Computed values

- Cd7Te8Zn [F-43m]: QSGW with the vertex band gap by QSGW with the vertex 1.96 eV
- rutile SnO2 [P42/mnm]: QSGW with the vertex band gap by QSGW with the vertex 4.10 eV, least direct gap by QSGW with the vertex 4.10 eV; vs observed: band gap = 3.8 eV (rutile, powder, UV-vis-NIR diffuse reflectance), band gap = 3.6 eV (tetragonal)
- AgKS3Zr [P21/m]: QSGW with the vertex band gap by QSGW with the vertex 2.06 eV, least direct gap by QSGW with the vertex 2.15 eV
- ZnSnSbP [Cc]: QSGW with the vertex band gap by QSGW with the vertex 0.89 eV, least direct gap by QSGW with the vertex 0.89 eV
- antifluorite rubidium telluride: QSGW with the vertex band gap by QSGW with the vertex 3.90 eV, least direct gap by QSGW with the vertex 4.07 eV; vs observed: Rb2Te (phase not stated): band gap = 3.3 eV
- As2LaLi3 [P-3m1]: QSGW with the vertex band gap by QSGW with the vertex 0.84 eV, least direct gap by QSGW with the vertex 1.35 eV
- CaO3Sn2 [Pnma]: QSGW with the vertex band gap by QSGW with the vertex 3.17 eV, least direct gap by QSGW with the vertex 3.22 eV
- GaSiTe [R-3m]: QSGW with the vertex band gap by QSGW with the vertex 1.83 eV, least direct gap by QSGW with the vertex 2.15 eV
- Cd2S3Zn [Imm2]: QSGW with the vertex band gap by QSGW with the vertex 2.88 eV, least direct gap by QSGW with the vertex 2.88 eV
- HfO6Sr4 [R-3c]: QSGW with the vertex band gap by QSGW with the vertex 7.11 eV, least direct gap by QSGW with the vertex 7.12 eV
- B2Cu2SSe3 [C2]: QSGW with the vertex band gap by QSGW with the vertex 2.64 eV, least direct gap by QSGW with the vertex 2.64 eV
- CaCN2 [R-3m]: QSGW with the vertex band gap by QSGW with the vertex 6.53 eV, least direct gap by QSGW with the vertex 7.19 eV